First-principles data

Au3I6Ir (R-3, No. 148) / r2SCAN+D4 / mass density 7.94 g/cm^3 / energy relative to competing phases 25 meV per atom
Cl11Cs7Ni2 (C2/m, No. 12) / r2SCAN+U / atomic volume 32.9 Å³ per atom
double perovskite O6RuSr2Yb / r²SCAN / largest site-resolved magnetic moment 1.57 μB / μ_0M_s 0.00 T [experimental value: ordered moment 2.1 μB (for Ru, at 2 K, by neutron diffraction, on a powder)]
BaCoGeO4 (Cc, No. 9) / r2SCAN+U / atomic volume 15.9 Å³ per atom
TlHgF2 (C2/m) / HSE / theoretical energy band gap 1.92 eV
Rb2AgHgF6 (I4/m) / r²SCAN / magnetic moment per atom 0.10 μB per atom
Bi2ClEuO4 (P4/mmm, No. 123) / r2SCAN+rVV10 / bulk modulus 80 GPa / G-modulus 41 GPa / Young's modulus E 106 GPa
Co4Cr3Li3O10 (C2, No. 5) / r2SCAN+U / E_f -1.90 eV per atom